Simulation summary

rock-salt ThS was studied in optB88-vdW, where its a-axis lattice constant equals 5.731 angstrom. When it is measured, a = 5.682 Å (face-centred cubic).

PbBi2S4 in Pnma was studied in rev-vdW-DF2, where its elastic stiffness c33 equals 86.0 GPa, its elastic stiffness c44 equals 37.2 GPa and its elastic stiffness c66 equals 24.9 GPa.

WCl4 in C2/m was studied in AM05, where its magnetic moment equals 0.00 Bohr magnetons per atom.

Within HSE06 with spin-orbit coupling, Cs₂AgInCl₆ double perovskite in #225 (structure relaxed with r2SCAN+rVV10) is found to have a calculated bandgap of 2.35 eV.

Within optB88-vdW, InTe in #225 is found to have a zone-center TO phonon frequency of 80.4 1/cm.

BaB₆ in #221 was studied in r2SCAN0, where its calculated bandgap equals 1.12 eV.

Cr₂(SO₄)₃ in #148 was studied in r2SCAN meta-GGA, where its atomic volume equals 12.4 Å3/atom. When Cr2(SO4)3 (R-3) is measured, the volume is 12.30 Å³/atom (diffraction).

A15 Ti₃Ir in #223 was studied in HSE06+D3, where its m_spin(Ti) equals 0.33 μ_B.

K2Sn2S5 in C2/c was studied in HSE06 hybrid DFT, where its a-axis lattice constant equals 11.174 angstrom, its cell length b equals 7.889 angstrom, its length of lattice vector c equals 11.567 angstrom and its interaxial angle β equals 108.35 degrees.

Within HSE06+D3, HfRh in Pm-3m is found to have a magnetic moment of 0.17 Bohr magnetons per atom.

KCl was studied in LAK, where its G (polycrystalline average) equals 12.0 GPa, its E (polycrystalline average) equals 30.9 GPa, its Poisson's ratio of a randomly oriented polycrystal equals 0.284, its elastic stiffness c11 equals 58.2 GPa, its elastic stiffness c12 equals 6.7 GPa and its elastic stiffness c13 equals 6.7 GPa. In experiments on KCl (Fm-3m), the shear modulus is 9.51 GPa (isotropic average of measured elastic constants), the Young's modulus is 24 GPa (single crystal, 298 K, forged), the Poisson's ratio is 0.28 (rock salt, 298 K, Hill average from single-crystal elastic constants, ultrasonic pulse), the C11 is 40.5 GPa (B1, single crystal, 298 K, adiabatic) and the C12 is 7.11 GPa (cubic, single crystal, 298 K).

Within rev-vdW-DF2, h-HoMnO₃ (remark: in its own antiferromagnetic order; 4f moments left out) is found to have a magnetic moment of 0.00 Bohr magnetons per atom.

Within OFR2, CaZn₂N₂ in #164 is found to have an atomic volume of 12.1 Å3/atom.

brownmillerite-type Sr₂Co₂O₅ in #46 was studied in PBE0, where its elastic stiffness c33 equals 195 GPa, its elastic stiffness c44 equals 53.2 GPa and its elastic stiffness c66 equals 62.5 GPa.

rock-salt BaTe in Fm-3m (on the r2SCAN+rVV10 structure) was studied in r2SCAN+rVV10 with independent particles and HSE06's gap, where absorption reaches 1 per μm (remark: by direct transitions alone, 0.41 eV above the indirect gap), where its calculated optical band gap energy equals 2.71 eV.

Within PBE+D3, spinel CdCr2S4 in Fd-3m (remark: D3 may have made this false) is found to have an ε_inf of 10.3. As measured, it has an electronic permittivity of 7.84 (spinel, 79 K).